Task: estimate the DFT (r2SCAN) result for Al3 Nb1 Ru4 (space group No. 65) ((100) in-plane biaxial strain of +0.8%).
Answer: lattice constant a 5.998 angstrom, lattice constant b 12.16 angstrom, unit cell dimension c 3.084 angstrom, ρ_calc 8.537 g/cc, average nearest-neighbor distance 2.622 angstrom and smallest first-neighbour distance of niobium 2.668 angstrom

Task: estimate the hybrid DFT (HSE06) result for La2 Li1 O6 Ru1 (space group No. 12) ((001) in-plane biaxial strain of -3.6%).
Answer: lattice constant a 9.285 angstrom, lattice constant b 5.285 angstrom, unit cell dimension c 5.659 angstrom, ρ_calc 6.954 g/cc, average nearest-neighbor distance 2.023 angstrom and smallest first-neighbour distance of lanthanum 2.383 angstrom

Task: estimate the HSE06+D3 result for Br1 H2 La1 (space group No. 166).
Answer: lattice constant a 4.021 angstrom, unit cell dimension c 32.06 angstrom, ρ_calc 4.900 g/cc, average nearest-neighbor distance 2.523 angstrom, smallest first-neighbour distance of hydrogen 2.333 angstrom and distance from hydrogen to the furthest atom in its first coordination sphere 2.688 angstrom

Task: estimate the DFT (r2SCAN) result for Ir1 Ni3 Ti4 (space group No. 166) ((0001) in-plane biaxial strain of +0.8%).
Answer: lattice constant a 4.295 angstrom, unit cell dimension c 20.78 angstrom, ρ_calc 8.400 g/cc, average nearest-neighbor distance 2.559 angstrom, smallest first-neighbour distance of iridium 2.659 angstrom and distance from iridium to the furthest atom in its first coordination sphere 2.946 angstrom

Experiment gives MoNi4 (I4/m) a = 5.731, c = 3.571 Å (ordered tetragonal).
Task: estimate the DFT (r2SCAN) result for D1a MoNi4.
Answer: lattice constant a 5.671 angstrom, unit cell dimension c 3.521 angstrom, ρ_calc 9.699 g/cc and average nearest-neighbor distance 2.507 angstrom

Q: What does DFT (r2SCAN) give for Be2 Cd3 Se5 (space group No. 44)?
A: The lattice constant a is 3.986 angstrom, the lattice constant b is 20.10 angstrom, the unit cell dimension c is 5.890 angstrom, the ρ_calc is 5.278 g/cc and the average nearest-neighbor distance is 2.374 angstrom.

Q: What does DFT (r2SCAN) give for ordered Mg0.5Cd0.5O (space group No. 59)?
A: The lattice constant a is 3.119 angstrom, the lattice constant b is 4.513 angstrom, the unit cell dimension c is 6.426 angstrom, the ρ_calc is 6.195 g/cc and the average nearest-neighbor distance is 2.143 angstrom.

Q: What does DFT (PBEsol) give for ordered SnS0.2Te0.8 (space group No. 44) (pressurized to 8 GPa)?
A: The lattice constant a is 4.201 angstrom, the lattice constant b is 29.62 angstrom, the unit cell dimension c is 4.200 angstrom, the ρ_calc is 7.217 g/cc, the average nearest-neighbor distance is 2.895 angstrom and the smallest first-neighbour distance of sulfur is 2.704 angstrom.

Task: estimate the DFT (PBEsol) result for Fe1 Mn3 Nb4 (space group No. 47) ((010) in-plane biaxial strain of -0.8%).
Answer: lattice constant a 3.007 angstrom, lattice constant b 4.315 angstrom, unit cell dimension c 8.464 angstrom, ρ_calc 8.954 g/cc, average nearest-neighbor distance 2.592 angstrom and smallest first-neighbour distance of manganese 2.589 angstrom

Task: estimate the DFT (PBEsol) result for Fe5 Ni6 Pd1 (space group No. 65).
Answer: lattice constant a 3.532 angstrom, lattice constant b 10.65 angstrom, unit cell dimension c 7.100 angstrom, ρ_calc 9.172 g/cc, average nearest-neighbor distance 2.468 angstrom and smallest first-neighbour distance of nickel 2.454 angstrom

Q: What does DFT (r2SCAN) give for Mn1 O6 Re1 Sr2 (space group No. 225) (pressurized to 16 GPa) (remark: doubtful)?
A: The lattice constant a is 7.630 angstrom, the ρ_calc is 7.662 g/cc, the average nearest-neighbor distance is 2.045 angstrom, the smallest first-neighbour distance of strontium is 2.698 angstrom, the distance from strontium to the furthest atom in its first coordination sphere is 2.698 angstrom and the dilatation ΔV/V is -10.58 %.

Q: What does hybrid DFT (HSE06) give for Nb1 O6 V1 Zn1 (space group No. 8) (uniaxial strain ∥ [100]: -2%)?
A: The lattice constant a is 9.350 angstrom, the lattice constant b is 3.665 angstrom, the unit cell dimension c is 6.585 angstrom, the ρ_calc is 4.831 g/cc, the average nearest-neighbor distance is 1.792 angstrom and the smallest first-neighbour distance of oxygen is 1.610 angstrom.

Task: estimate the r2SCAN+rVV10 result for Ge3Se2S (space group Amm2).
Answer: lattice constant a 3.720 angstrom, lattice constant b 9.021 angstrom, unit cell dimension c 8.239 angstrom, ρ_calc 4.900 g/cc, average nearest-neighbor distance 2.495 angstrom and smallest first-neighbour distance of selenium 2.504 angstrom

Q: What does DFT (r2SCAN) give for Pd2 Pt1 Yb1 (space group No. 123) ((001) in-plane biaxial strain of -1.6%)?
A: The lattice constant a is 4.037 angstrom, the ρ_calc is 14.45 g/cc and the strain component in the direction normal to (001) is 1.997 %.

In experiments on C13H12Cl2N2OZn (P-1), a = 7.996, b = 9.379, c = 11.06 Å (single crystal, 293 K, single-crystal X-ray diffraction, on the paper's own axes).
Q: What does HSE06+D3 give for C13H12Cl2N2OZn (space group P-1) (at 2 GPa)?
A: The lattice constant a is 7.860 angstrom, the lattice constant b is 8.379 angstrom, the unit cell dimension c is 10.66 angstrom, the ρ_calc is 1.851 g/cc, the average nearest-neighbor distance is 1.233 angstrom and the smallest first-neighbour distance of oxygen is 1.328 angstrom.

Experiment gives C24H16F4I2N2 (P-1) a = 6.899, b = 9.007, c = 10.535 Å (single crystal, 173 K, single-crystal X-ray diffraction, on the paper's own axes).
Q: What does rVV10 give for C24H16F4I2N2 (space group No. 2) (uniaxial strain ∥ [010]: +1.2%)?
A: The lattice constant a is 6.115 angstrom, the lattice constant b is 9.233 angstrom, the unit cell dimension c is 10.81 angstrom, the ρ_calc is 2.036 g/cc, the average nearest-neighbor distance is 1.244 angstrom and the smallest first-neighbour distance of carbon is 1.088 angstrom.

Q: What does DFT (r2SCAN) give for Fe6In2SnSb (space group P-6m2) (spins ferromagnetic)?
A: The lattice constant a is 4.327 angstrom, the unit cell dimension c is 10.52 angstrom, the ρ_calc is 7.838 g/cc and the average nearest-neighbor distance is 2.483 angstrom.

Experimentally, La2 Mo4 O15 (P21/c) has a = 9.036 Å (X-ray and neutron powder diffraction, on the paper's own axes).
Task: estimate the DFT (r2SCAN) result for La2 Mo4 O15 (space group No. 14).
Answer: lattice constant a 9.075 angstrom, lattice constant b 12.81 angstrom, unit cell dimension c 13.98 angstrom, ρ_calc 4.833 g/cc, average nearest-neighbor distance 1.819 angstrom and angle between the a and c axes of the conventional cell 130.3 degrees

Task: estimate the DFT (r2SCAN) result for ordered Zr0.5Ti0.5FeIrGa (space group No. 115) (P-4m2-ordered, unlike-pair fraction 67%).
Answer: lattice constant a 4.211 angstrom, unit cell dimension c 6.327 angstrom, ρ_calc 11.46 g/cc and average nearest-neighbor distance 2.610 angstrom

Q: What does DFT (r2SCAN) give for RbMoTeO6 (space group P312)?
A: The lattice constant a is 5.330 angstrom, the unit cell dimension c is 6.171 angstrom, the ρ_calc is 4.429 g/cc and the average nearest-neighbor distance is 2.064 angstrom.

Task: estimate the DFT (r2SCAN) result for Bi2 O8 Ta1 V1 (space group No. 13).
Answer: lattice constant a 6.175 angstrom, lattice constant b 10.42 angstrom, unit cell dimension c 6.197 angstrom, ρ_calc 7.150 g/cc, average nearest-neighbor distance 1.880 angstrom and angle between the a and c axes of the conventional cell 115.0 degrees

Experiment gives PtSn (P63/mmc) a = 4.111, c = 5.446 Å (niggliite) and a density of 13.18 g/cm³ (niggliite, nickeline group).
Q: What does DFT (PBEsol) give for hexagonal PtSn?
A: The lattice constant a is 4.124 angstrom, the unit cell dimension c is 5.440 angstrom, the ρ_calc is 13.01 g/cc, the average nearest-neighbor distance is 2.731 angstrom and the closest interatomic contact involving platinum is 2.720 angstrom.

Experimentally, Ba1 S3 Sn1 (monoclinic) at ambient pressure has a density of 4.14 g/cm³ (experimental).
Task: estimate the DFT (r2SCAN) result for Ba1 S3 Sn1 (space group No. 221) (pressurized to 12 GPa).
Answer: lattice constant a 4.814 angstrom, ρ_calc 5.242 g/cc and average nearest-neighbor distance 2.607 angstrom

Task: estimate the DFT (PBEsol) result for Fe2 Ni2 Pd1 Pt2 (space group No. 12) (uniaxial strain ∥ [001]: +0.5%).
Answer: lattice constant a 8.180 angstrom, lattice constant b 3.726 angstrom, unit cell dimension c 5.940 angstrom, ρ_calc 13.48 g/cc, average nearest-neighbor distance 2.554 angstrom and smallest first-neighbour distance of palladium 2.598 angstrom